Calculated properties

DFT (r2SCAN) predicts that Hf4N3 (R-3m) has a magnetic moment per atom of 0.00 Bohr magnetons per atom.
DFT-PBEsol gives Li4 Sn1 (R3̄m, rhombohedral) a magnetic moment per atom of 0.00 Bohr magnetons per atom.
DFT (r2SCAN) predicts that stetindite (cerium(IV) orthosilicate) has a magnetic moment per atom of 0.00 Bohr magnetons per atom.
As measured, GdBO3 (C2/c) has a saturation moment per atom of 1.32 μB (powder, 2 K, magnetisation saturated in 9 T). DFT-PBE gives GdBO₃ (gadolinium orthoborate) (Pbcm, orthorhombic) a magnetic moment per atom of 0.00 Bohr magnetons per atom.